Computed values

compound	space group	system	functional	remark	result	lab value
B1 titanium carbide	-	at a pressure of 3 GPa	GGA-PBE	-	mean atomic volume 10 Å³/atom	TiC (Fm-3m) at ambient pressure: volume = 10.13 Å³/atom (diffraction)
zirconium nitride	P6<sub>3</sub>/mmc	uniaxial [11-20] strain of -1.5%	AM05	-	calculated bandgap energy 0.0 eV	unstrained ZrN (Fm-3m): band gap = 0 eV (a metal, no gap)
PtGeO<sub>2</sub>	P4mm	-	LDA	-	calculated bandgap energy 0.5 eV	-
VMoS<sub>2</sub>Se<sub>2</sub>	P-6m2	under biaxial strain of +1.5% in the (0001) plane	PBE+D3(BJ)	-	mean atomic volume 18 Å³/atom	-
GaIn<sub>2</sub>PSb<sub>2</sub>	I-4m2	uniaxial [001] strain of +1%	PET-OMAD-S (machine-learned potential)	-	lowest ω<sub>opt</sub>(Γ) (< 0 if imaginary) 45.92 cm^-1	-
titanium monosulfide	P-6m2	-	GFN1-xTB (tight binding)	without LO-TO splitting	maximum zone-center phonon frequency (no LO-TO splitting) 290 cm^-1	-
HfWCSi	R3m	-	GGA-PBEsol	-	mean atomic volume 14 Å³/atom	-
Sn2Ge2SeTe3	Cm	-	GGA-PBE	-	mean atomic volume 30 Å³/atom	-
Sr2ZrSnO6	Fm-3m	-	rigid-ion Morse (force field)	-	mean atomic volume 14 Å³/atom	-
ZnAu<sub>3</sub>	R-3m	-	GGA-PBEsol	-	DOS within ~0.2 eV of E<sub>F</sub> 0.284 states/eV per atom; ⟨v<sub>F</sub>⟩ 10.41 10⁵ m/s; G<sub>VRH</sub> 31.66 GPa; Hill Young's modulus E<sub>H</sub> 89.09 GPa; stiffness matrix element C11 210.2 GPa; stiffness matrix element C12 141.3 GPa	-
In<sub>2</sub>TeS	R-3m	-	WC	doubtful: it includes the strain energy of another functional's geometry	E<sub>f</sub> -0.3 eV/atom	-
GaBAsSb	R3m	in the unit cell of GaBPSb	rev-vdW-DF2	-	average nearest-neighbor distance ⟨d<sub>NN</sub>⟩ 2.220 Å; As-site bond length averaged over the 3 nearest neighbours 1.978 Å	-